Simulation summary

Q: What does GGA-PBE give for orthorhombic Ru4OsIr3 (Cmmm, #65)?
A: The formation energy is 0.00 eV/atom.

Task: estimate the r²SCAN result for PaNiSi (P-3m1).
Answer: volume 17.7 Å³/atom

Task: estimate the HSE result for tetragonal CsNaSe (P4/nmm, #129).
Answer: theoretical least direct gap 3.10 eV

Q: What does r²SCAN+rVV10 give for LiNb2Se4 (Pnnm)?
A: The net magnetic moment is 0.00 μB/atom.

Q: What does HSE give for rhombohedral Sr3ScP3 (R3c, #161)?
A: The theoretical least direct gap is 1.85 eV.

In the lab, Na3BiO4 (P2/c) shows a formation enthalpy of -291 kcal/mol, or -1.58 eV/atom (298 K).
Task: estimate the GGA-PBE result for monoclinic Na3BiO4 (C2/c, #15).
Answer: formation energy -1.36 eV/atom

Task: estimate the r²SCAN result for monoclinic CaO6 (C2/m, #12).
Answer: largest atomic moment 0.29 μB, magnetisation 0.00 T and lead of parallel spins over the best other order -6.7 meV per magnetic atom

Task: estimate the r²SCAN result for Lu12Ni5Ga2 (Imm2).
Answer: net magnetic moment 0.06 μB/atom

Task: estimate the r²SCAN result for orthorhombic Na3CoO4 (Pmn2_1, #31).
Answer: density 2.75 g/cm³, energy above competing phases 54 meV/atom and cohesive energy 3.77 eV/atom

Task: estimate the r²SCAN result for rhombohedral Sr3MoO6 (R-3, #148).
Answer: volume 14.9 Å³/atom

Q: What does HSE give for monoclinic LiBaVO4 (Cc, #9)?
A: The theoretical least direct gap is 5.65 eV.

As measured, Br2 (orthorhombic, Cmce) has a density of 4.05 g/cm³ (123 K).
Task: estimate the r²SCAN+D3 result for Br (I41/amd).
Answer: density 4.65 g/cm³, energy above competing phases 230 meV/atom and states at Fermi level 0.44 per eV per atom

Task: estimate the r²SCAN+rVV10 result for orthorhombic CsHg4Cl5 (Immm, #71).
Answer: net magnetic moment 0.00 μB/atom

Q: What does r²SCAN give for rhombohedral YbHfO3 (R3c, #161)?
A: The formation energy is -3.59 eV/atom.

Q: What does r²SCAN give for tetragonal SrCeN2 (P4/mmm, #123)?
A: The net magnetic moment is 0.00 μB/atom.

Q: What does HSE give for rhombohedral Li3Y2As2P (R3m, #160)?
A: The theoretical band gap is 0.20 eV.

Q: What does r²SCAN+rVV10 give for triclinic CrIBr2 (P-1, #2)?
A: The theoretical band gap is 1.66 eV.

Task: estimate the r²SCAN result for monoclinic NaB2H7 (C2, #5).
Answer: formation energy -0.23 eV/atom

Task: estimate the r²SCAN result for Sr2EuSnS4 (Cmmm).
Answer: largest atomic moment 6.83 μB, magnetisation 0.38 T and lead of parallel spins over the best other order 1 meV per magnetic atom

Task: estimate the r²SCAN+rVV10 result for orthorhombic TeAtI (Fmm2, #42).
Answer: volume 40.7 Å³/atom

Task: estimate the r²SCAN+U result for cubic SrLaFeTiO6 (F-43m, #216).
Answer: net magnetic moment 0.00 μB/atom

Task: estimate the GGA-PBE result for tetragonal CaPd8Al4 (I4/mmm, #139).
Answer: volume 16.1 Å³/atom

Q: What does r²SCAN+U+rVV10 give for monoclinic MnMoBr5 (C2/m, #12) (remark: the magnetic order is undecided)?
A: The largest atomic moment is 4.44 μB and the magnetisation is 0.00 T.

Q: What does r²SCAN+rVV10 give for tetragonal Na3CuSeCl2 (P4/nmm, #129)?
A: The theoretical band gap is 1.15 eV.

Q: What does r²SCAN+U give for orthorhombic cobalt(III) oxide (Co2O3) (Fddd, #70)?
A: The net magnetic moment is 0.00 μB/atom.

Experiment gives ThCl4 (I41/amd) a volume of 26.88 Å³/atom (diffraction).
Task: estimate the r²SCAN+rVV10 result for tetragonal thorium tetrachloride (ThCl4) (I4_1/a, #88).
Answer: volume 26.4 Å³/atom

Q: What does r²SCAN give for cubic Co2MnGe (Fm-3m, #225)?
A: The density is 8.87 g/cm³, the cohesive energy is 4.41 eV/atom and the states at Fermi level is 0.311 per eV per atom.

Task: estimate the r²SCAN result for tetragonal UCuAs2 (P4/nmm, #129).
Answer: volume 19.0 Å³/atom

Task: estimate the r²SCAN result for orthorhombic LuPd2Pb (Pnma, #62).
Answer: formation energy -0.60 eV/atom

Q: What does r²SCAN give for orthorhombic Zr4TiSn2Sb2 (C222_1, #20)?
A: The theoretical band gap is 0.00 eV.

Task: estimate the GGA-PBE result for Sc3Ti3Al2Ge2 (P4mm).
Answer: net magnetic moment 0.00 μB/atom

Q: What does DD-r²SCANH with spin-orbit coupling give for monoclinic TlLuTa2O8 (C2, #5)?
A: The theoretical band gap is 4.03 eV.